Computed values

Formula & Symmetry & System & Method & Remark & Result & experiment \\
\hline
As1 Br5 K2 & C2, #5 & - & PBEsol & - & average electronic part of the relative permittivity 3.124; zero-frequency electronic refractive index (directional average) 1.767 & - \\
Cd1 S2 Se1 Zn2 & Cmc21, #36 & - & r2SCAN & - & average electronic part of the relative permittivity 5.747; zero-frequency electronic refractive index (directional average) 2.397 & - \\
magnesium mercury fluoride MgHgF4 & P4/mmm, #123 & - & AK13 & - & average electronic part of the relative permittivity 2.472; absorption edge at α = 10 μm⁻¹ 4.986 eV; 589 nm reflectivity 4.684 %; real part of the complex refractive index at 589 nm 1.552; 589 nm extinction coefficient 0.000; real part of the complex refractive index at 193 nm 1.539 & - \\
Br5 Cl1 Cs1 Li1 Te1 & P1, #1 & - & PBEsol & - & average electronic part of the relative permittivity 3.554; zero-frequency electronic refractive index (directional average) 1.885 & - \\
NH4CdCl3-type RbPbI3 & - & - & PBEsol & - & average electronic part of the relative permittivity 5.109; zero-frequency electronic refractive index (directional average) 2.260 & RbPbI3 (Pnma): electronic permittivity = 4.82 (film, refractive index from interference) \\
Mg1 Se3 Te2 Zn4 & Cm, #8 & +1% biaxial strain in the (001) plane & PBEsol & doubtful & average electronic part of the relative permittivity 7.497; zero-frequency electronic refractive index (directional average) 2.738 & - \\
Ge3N4 & I-43d & - & LDA & - & average electronic part of the relative permittivity 5.703; zero-frequency electronic refractive index (directional average) 2.388; refractive index difference n_e − n_o 0.000 & Ge3N4 (Fd-3m): refractive index = 2.4 (Brillouin scattering combined with laser ultrasonics) \\
Cl4 I2 Rb2 Te1 & I4/m, #87 & - & LDA & - & average electronic part of the relative permittivity 3.821; zero-frequency electronic refractive index (directional average) 1.955; refractive index difference n_e − n_o 0.280 & - \\
barium calcium telluride BaCa4Te5 & C2/m, #12 & - & PBEsol & - & average electronic part of the relative permittivity 6.818; zero-frequency electronic refractive index (directional average) 2.611 & - \\
Ca4NPSe & Cmcm & - & r2SCAN & - & average electronic part of the relative permittivity 6.370; zero-frequency electronic refractive index (directional average) 2.524 & - \\
magnesium tin nitride MgSnN2 & Cm, #8 & on the lattice of MgGeN2 & PBEsol & doubtful & average electronic part of the relative permittivity 5.925; zero-frequency electronic refractive index (directional average) 2.434 & - \\
Sr2CaF6 & Immm & - & r2SCAN & - & average electronic part of the relative permittivity 2.173; zero-frequency electronic refractive index (directional average) 1.474 & - \\